[r2SCAN] Sr2ZnCdO2Se2 (space group Cm): εs = 10.5
[PBEsol] MgGeN2 (space group R-3m) (remark: doubtful: two programs disagree under PBEsol): mean phonon thermal conductivity κph at a temperature of 300 K = 19.17 W m-1 K-1, average lattice thermal conductivity of the isotopically pure crystal at 300 K = 20.22 W m-1 K-1
[HSE03] MgCu4P2 (space group P42/mnm): average DOS within approximately ±0.4 eV of the Fermi level = 0.096 states/eV per atom
[r2SCAN] Ca2SnTe3 (space group Immm): electron band mass = 0.13 m_e
[r2SCAN] Ag (space group Fm-3m), +3% biaxial strain in the (111) plane: volume = 17.9 A^3/atom [experiment: unstrained Ag (Fm-3m): volume 16.87 Å³/atom (diffraction)]
[LDA] Ru2Al2Ge (space group P-3m1): average DOS within approximately ±0.2 eV of the Fermi level = 0.503 states/eV per atom
[HSE06+D3(BJ)] SnMoS4 (space group Amm2): average DOS within approximately ±0.2 eV of the Fermi level = 0.232 states/eV per atom
[mBJ] LiFeSn2O6 (space group R3) (remark: not the ground state): maximum spin magnetic moment on a single atom = 4.172 Bohr magnetons